Computed values

Calculations on Nb1 O6 Sn1 Ta1 (Cc) with r²SCAN yield a volume of 13.0 Å³/atom. Calculations on Ge1 Hf3 O8 (I-42m) with HSE06 yield a calculated band gap of 6.37 eV. Calculations on Pd2 Sr1 Zn4 (P42/mnm) with r²SCAN yield a density of 7.57 g/cm³, an energy above competing phases of 6 meV/atom, a cohesive energy of 2.77 eV/atom and a states at Fermi level of 0.30 per eV per atom. With r²SCAN, we obtain for In1 Pt1 (P6/mmm) (treated as non-magnetic) a formation energy of -0.61 eV/atom. With derived from HSE06, and from the study of doping limits (r2SCAN+rVV10, against HSE06's band edges), we obtain for BeSnP2 (I-42d) a span between the two doping limits of 1.72 eV. Calculations on zircon-type scandium vanadate with r2SCAN+rVV10 yield a bulk modulus of 169 GPa. Measurements on it find a bulk modulus of 178 GPa (zircon, 300 K, high-pressure powder XRD). With r²SCAN, we obtain for post-perovskite NaIrO3 a volume of 11.2 Å³/atom. With r2SCAN, against HSE06's band edges, we obtain for S-site As in beta-copper(I) thiocyanate (P63mc) a defect's acceptor level, above the valence-band top of 1.24 eV and a defect's deepest level, from the nearer band edge of 1.24 eV. Calculations on zirconium tritelluride (ZrTe3) (P21/m) with r2SCAN+rVV10 yield a volume of 29.5 Å³/atom. Experiment gives it a volume of 28.95 Å³/atom (293 K, diffraction). Calculations on Ga1 Hg2 Li1 S4 (I-42m) with r2SCAN+rVV10 yield a bulk modulus of 54 GPa. With r²SCAN, we obtain for Ge2 Ni1 Tb1 (Immm) a mean energy of a set of vacancies of 1.17 eV. Calculations on Sc2SnSb (Cmcm) with r2SCAN+rVV10 yield a volume of 24.4 Å³/atom. Calculations on titanium silicon carbide MAX phase with r²SCAN yield an elongation of the equilibrium shape of 1.37, a flatness of the equilibrium shape of 1, a share of the equilibrium shape on its main form of face of 45.9 %, a mean surface energy of the equilibrium shape of 2.38 J/m², a formation energy of a 5 nm particle of -0.697 eV per atom and a sphericity of the equilibrium shape of 0.93. Calculations on Al2 Te5 (C2/m) with r2SCAN+rVV10 yield a volume of 32.6 Å³/atom. With r²SCAN, we obtain for Co5 Ni1 (P-62m) a magnetic moment of 1.58 μB/atom. With r2SCAN+rVV10, we obtain for the (11-21) surface of Sc6 Te2 Zn1 (P-62m) a surface energy of 1.29 J/m2. With r²SCAN, we obtain for the (311) surface of Heusler Co2MnSb (Fm-3m) a surface energy of 1.86 J/m2. With r²SCAN, we obtain for the (102) surface of Al2SiTe (I-42d) a surface energy of 0.77 J/m2. With r²SCAN, we obtain for Ga2 Zr1 (Cmmm) a density of 7.21 g/cm³, a cohesive energy of 4.41 eV/atom and a states at Fermi level of 0.306 per eV per atom. Calculations on In1 O4 W1 (P-1) with r2SCAN+rVV10 yield a mean surface energy of the equilibrium shape of 0.427 J/m², a share of the equilibrium shape on its main form of face of 49 %, a flatness of the equilibrium shape of 2.04, an elongation of the equilibrium shape of 1.05, a sphericity of the equilibrium shape of 0.78 and a formation energy of a 5 nm particle of -2.040 eV per atom. With HSE06, we obtain for potassium tellurite (K2TeO3) (P-3) a volume of 20.6 Å³/atom. Measurements on it find a volume of 20.11 Å³/atom (diffraction). Calculations on Ag5 Cd5 Li2 (P3m1) with r2SCAN+rVV10 yield a shear modulus of 18 GPa and a Young's modulus of 49 GPa. With r2SCAN+rVV10, we obtain for As3 Eu2 Zn2 (C2/m) a calculated band gap of 0.00 eV. Calculations on Cd1 Ga1 Sb1 Te1 (R3m) with PBEsol yield a volume of 31.2 Å³/atom.